Simulation summary

## MgZnSe2 [P3m1], -0.5% uniaxial strain along [1-100]
PBE results
remark: without LO-TO splitting
top zone-centre optical mode: 283 cm-1

## Ag₃Cu₃Sn₂ [Pmm2, no. 25]
MACE-MPA-0 (machine-learned potential) results
remark: without LO-TO splitting
top zone-centre optical mode: 163 cm-1

## HfWSi₄ [Cmmm, no. 65]
MACE-MPA-0 (machine-learned potential) results
remark: without LO-TO splitting
top zone-centre optical mode: 353 cm-1

## Sc₄Al₃N₇ [C2/m, no. 12]
PET-OMat-S (machine-learned potential) results
remark: without LO-TO splitting
top zone-centre optical mode: 737 cm-1

## InAlO₃ [P6₃/mmc, no. 194], biaxially strained by -1% in the (101̄0) plane
PET-OMAD-S (machine-learned potential) results
remark: without LO-TO splitting
top zone-centre optical mode: 772 cm-1

## AuScBr4 [C2/m]
PBE+D3(BJ) results
remark: without LO-TO splitting
top zone-centre optical mode: 262 cm-1

## CuTe, 2D sheet, +0.5% in-plane biaxial strain
PET-OMAD-S (machine-learned potential) results
remark: without LO-TO splitting
top zone-centre optical mode: 205 cm-1

## Si₂CGe [I4̄2d, no. 122], biaxially strained by +2% in the (001) plane
PBEsol results
remark: without LO-TO splitting
top zone-centre optical mode: 685 cm-1

## 1T-SnSe₂, strained +4.5% in shear between [11̄00] and [112̄0]
PBE+D3(BJ) results
remark: without LO-TO splitting
top zone-centre optical mode: 241 cm-1

## PbTiN₂ [P4/nmm, no. 129]
PET-OMAD-S (machine-learned potential) results
remark: without LO-TO splitting
top zone-centre optical mode: 673 cm-1

## GaSe, 2D sheet, lattice fixed to that of GaS
PBEsol results
remark: without LO-TO splitting
top zone-centre optical mode: 330 cm-1

## WMoS2Te2 [P3m1], +1.5% biaxial strain in the (0001) plane
PBE+D3(BJ) results
remark: without LO-TO splitting
top zone-centre optical mode: 407 cm-1

## Cu₃GaO₃ [R32, no. 155]
MACE-MPA-0 (machine-learned potential) results
remark: without LO-TO splitting
top zone-centre optical mode: 655 cm-1

## MnCoNi [P3m1, no. 156]
MACE-MPA-0 (machine-learned potential) results
remark: without LO-TO splitting
top zone-centre optical mode: 226 cm-1

## L21 TiAlRu₂
PBEsol results
remark: without LO-TO splitting
top zone-centre optical mode: 333 cm-1

## ordered GaTe₀.₇₅S₀.₂₅ [P3m1, no. 156]
PBE+D3(BJ) results
remark: without LO-TO splitting
top zone-centre optical mode: 290 cm-1

## NiPdGe [P6̄2m, no. 189]
SevenNet-l3i5 (machine-learned potential) results
remark: without LO-TO splitting
top zone-centre optical mode: 251 cm-1

## rock-salt CsBr [Fm-3m], -1.5% biaxial strain in the (001) plane
PBEsol+D3(BJ) results
remark: without LO-TO splitting
top zone-centre optical mode: 100 cm-1
experiment: unstrained CsBr (Pm-3m): highest zone-centre phonon 76.39 cm⁻¹ (measured phonon dispersion)

## BaHCl [P6₃/mmc, no. 194], lattice fixed to that of SrHCl
PBE results
remark: without LO-TO splitting
top zone-centre optical mode: 1165 cm-1

## Cs₂Ge₂Cl₃Br₃ [Cm, no. 8]
PBEsol results
remark: without LO-TO splitting
top zone-centre optical mode: 246 cm-1

## BaSrHfSnO6 [I-4]
PBE results
remark: without LO-TO splitting
top zone-centre optical mode: 753 cm-1

## 2H-LiNbS₂, at 4 gigapascals
PBE results
remark: without LO-TO splitting
top zone-centre optical mode: 476 cm-1

## Fe₃Cu₅ [Pmm2, no. 25]
EAM (force field) results
remark: without LO-TO splitting
top zone-centre optical mode: 279 cm-1

## TaNb5N6 [C2/m]
MACE-MPA-0 (machine-learned potential) results
remark: without LO-TO splitting
top zone-centre optical mode: 512 cm-1

## Ge₅Sn [P6̄2m, no. 189]
LDA results
remark: without LO-TO splitting
top zone-centre optical mode: 287 cm-1

## InAlPSb [P3m1, no. 156]
PBE+D3(BJ) results
remark: without LO-TO splitting
top zone-centre optical mode: 409 cm-1

## ordered Sc₀.₅Ga₀.₅N [P4/mmm, no. 123]
PBEsol results
remark: without LO-TO splitting
top zone-centre optical mode: 550 cm-1

## Sc₂CS [P3m1, no. 156]
PET-OMAD-S (machine-learned potential) results
remark: without LO-TO splitting
top zone-centre optical mode: 647 cm-1

## Pt₃TeO₆ [R3, no. 146]
PET-OMat-S (machine-learned potential) results
remark: without LO-TO splitting
top zone-centre optical mode: 542 cm-1

## HfZrV₄N₆ [C2/m, no. 12]
PET-OMat-S (machine-learned potential) results
remark: without LO-TO splitting
top zone-centre optical mode: 640 cm-1

## ordered LiCl₀.₅I₀.₅ [R3̄m, no. 166], biaxially strained by -3.6% in the (101̄0) plane
LDA results
remark: without LO-TO splitting
top zone-centre optical mode: 373 cm-1

## ordered ZnSe₀.₅Te₀.₅ [P3m1, no. 156]
PET-OMat-S+D3(BJ) (machine-learned potential) results
remark: without LO-TO splitting
top zone-centre optical mode: 212 cm-1